First-principles data

Task: estimate the PBEsol result for CuSiP2 (I-42d) (cell parameters taken from CuGeP2).
Answer: calculated band gap 0.00 eV

Task: estimate the HISS result for ZnLuGaSe2STe (P1).
Answer: calculated band gap 3.29 eV

Q: What does HSE06 give for Ga4CO4 (I-4)?
A: The calculated band gap is 3.47 eV.

Q: What does HSE06 give for Ti4ZnCoN2 (Amm2) (+2.4% biaxial strain in the (010) plane)?
A: The calculated band gap is 0.00 eV.

Task: estimate the SCAN0 result for SrAgSCl (P4/nmm).
Answer: calculated band gap 3.16 eV

Q: What does r2SCAN give for Hf2PtAl3 (Cmmm) (on the lattice of Ti2PtAl3)?
A: The calculated band gap is 0.00 eV.

Q: What does HSE06 give for SbNO (Cc)?
A: The calculated band gap is 2.69 eV.

Task: estimate the LAK result for MgPt2Al (P4/mmm).
Answer: calculated band gap 0.00 eV

Q: What does LDA give for Ca2PBr (R-3m)?
A: The calculated band gap is 1.21 eV.

Q: What does HSEsol+SOC give for HfInSe (P4/nmm)?
A: The calculated band gap is 0.00 eV.

Q: What does HSE06 give for LaSeS (Cm)?
A: The calculated band gap is 2.30 eV.

Task: estimate the PBEsol result for CsBrF2 (Pnnm) (pressurized to 2 GPa).
Answer: calculated band gap 3.51 eV

Q: What does AM05 give for Na3Ba3P2Sb (P-62m)?
A: The calculated band gap is 0.90 eV.

Q: What does r2SCAN give for vacancy-ordered double perovskite Cs2ZrBr6 (Fm-3m) (on the lattice of Rb2ZrBr6)?
A: The calculated band gap is 3.11 eV.
In experiments on Cs2ZrBr6 (Fm-3m), the optical gap is 3.76 eV (nanostructure, UV-visible absorption onset).

Q: What does PBEsol+DMFT give for Zr2MnB4 (Immm)?
A: The calculated band gap is 0.00 eV.

Q: What does LDA give for Ti4Al3 (P6/mmm) (shear strain of +3% between the [1-100] and [0001] directions)?
A: The calculated band gap is 0.00 eV.

Q: What does PBEsol give for La5YSc2O12 (P1)?
A: The calculated band gap is 4.01 eV.

Task: estimate the HSE12s result for TaN2F4 (P-1) (uniaxial [001] strain of +1.5%).
Answer: calculated band gap 0.00 eV

Task: estimate the rev-vdW-DF2 result for gallium antimonate (GaSbO4) (P2/c).
Answer: calculated band gap 1.50 eV

Task: estimate the r2SCAN result for In2Al2NSb3 (P3m1).
Answer: calculated band gap 0.00 eV

Q: What does r2SCAN+rVV10 give for FeCu4S4 (I-42m) (pressurized to 3 GPa)?
A: The calculated band gap is 0.00 eV.

Q: What does DD-r2SCANH give for In2Al2P3As (R3m)?
A: The calculated band gap is 1.69 eV.

Q: What does GW (G0W0@HSE06) give for CsScSe2 (C2/c)?
A: The calculated band gap is 4.23 eV.

Q: What does HSE06 give for Cd2PbS2Te (I-4m2)?
A: The calculated band gap is 1.73 eV.

Task: estimate the GW (G0W0@HSE06) result for Pb3S2Se (Cmcm).
Answer: calculated band gap 1.51 eV

Q: What does DD-r2SCANH give for cesium bismuth bromide perovskite (+1.5% biaxial strain parallel to (0001))?
A: The calculated band gap is 4.37 eV.
As measured, unstrained Cs3Bi2Br9 (P-3m1) has an optical gap of 2.66 eV (powder, diffuse reflectance).

Q: What does SOGGA11-X give for bismuth bromide (BiBr3) (C2/m)?
A: The calculated band gap is 5.10 eV.

Q: What does ωB97X give for CaMgS2 (R-3m)?
A: The calculated band gap is 8.60 eV.

Task: estimate the r2SCAN result for Cs2SrSnTe4 (I-42m).
Answer: calculated band gap 1.66 eV

Task: estimate the r2SCANh result for MgCl2 (P63mc).
Answer: calculated band gap 7.17 eV
Experiment gives MgCl2 (R-3m) a band gap of 9.2 eV.

Q: What does HSE06+D3(BJ) give for CdAl2SnO6 (P-3m1)?
A: The calculated band gap is 0.49 eV.

Task: estimate the r2SCAN result for LaIr (Cmcm).
Answer: calculated band gap 0.00 eV